Calculated properties

compound & space group & case & measured & theory & volume [Å³/atom] \\
\hline
K$_3$NbO$_8$ & I$\bar{4}$2m & - & - & SevenNet-0 (machine-learned potential) & 16.3 \\
Zr$_5$C$_2$N$_3$ & R$\bar{3}$m & biaxially strained by +1.5% in the (0001) plane & - & DFT-r2SCAN & 12.8 \\
Li2GeO3 & Cmc21 & -0.8% biaxial strain in the (001) plane & unstrained Li2GeO3 (Cmc21): volume 10.66 Å³/atom (diffraction) & rigid-ion Morse (force field) & 10.9 \\
cubic Cs$_3$Sb & Fm$\bar{3}$m & biaxially strained by +2.4% in the (110) plane & - & PBEsol+D3(BJ) & 44.0 \\
Ca$_5$Mn$_4$O$_9$ & Cm & - & - & PBE+U & 12.8 \\
Sr$_2$TiSnO$_6$ & I4/m & biaxially strained by +1% in the (001) plane & - & DFT-PBEsol & 12.7 \\
Pt$_2$BeGe & Fm$\bar{3}$m & - & - & optB88-vdW & 14.2 \\
Al$_5$InAs$_6$ & Cm & - & - & GFN1-xTB (tight binding) & 22.3 \\
BaAg$_2$O$_2$ & I4$_1$/amd & biaxially strained by -0.5% in the (110) plane & - & DFT-PBEsol & 18.2 \\
In$_6$MoO$_{12}$ & R$\bar{3}$ & - & - & PBEsol+U & 12.3 \\
inverse Heusler Mn$_2$CoGe & - & +1% axial strain in the [001] direction & - & CHGNet 0.3.0 (machine-learned potential) & 11.9 \\
HfNi2Sb & P63/mmc & +1.5% biaxial strain in the (11-20) plane & - & DFT-PBE & 16.2 \\
M'-LuTaO$_4$ & P2/c & - & volume 11.92 Å³/atom (diffraction) & DFT-PBEsol & 11.8 \\
Mg$_3$S$_2$Se & P3m1 & - & - & MACE-MPA-0+D3(BJ) (machine-learned potential) & 23.7 \\
Hf3P2S3 & P-62m & -4.5% biaxial strain in the (0001) plane & - & PET-MAD-S 1.6 (machine-learned potential) & 17.9 \\
YTaO$_4$ & P$\bar{4}$m2 & at 4 gigapascals & YTaO4 (P2/c) at ambient pressure: volume 12.25 Å³/atom (diffraction) & DFT-r2SCAN & 11.2 \\
YGaAl$_2$O$_6$ & R32 & - & - & DFT-PBE & 10.0 \\
ordered CdS$_{0.25}$Se$_{0.25}$Te$_{0.5}$ & Pm & - & - & rev-vdW-DF2 & 25.5 \\
h-BN & - & at 0.5 gigapascals & BN (P63/mmc) at ambient pressure: volume 9.04 Å³/atom (diffraction) & DFT (LDA) & 8.6 \\
HfMoN2 & P-6m2 & at 10 GPa & - & DFT-r2SCAN & 10.6 \\
RbHgF$_3$ & Pm$\bar{3}$m & biaxially strained by +1% in the (001) plane & unstrained RbHgF3 (Pm-3m): volume 17.86 Å³/atom (diffraction) & CHGNet 0.3.0 (machine-learned potential) & 19.9 \\
H$_2$TeO$_3$ & P1 & at 5 gigapascals & - & DFT-PBEsol & 9.4 \\
VNb2GeSi5 & I4mm & - & - & PET-OMat-S (machine-learned potential) & 14.5 \\
ordered In$_{0.5}$Al$_{0.5}$P & P$\bar{4}$m2 & -3% axial strain in the [001] direction & - & DFT-PBE & 23.2 \\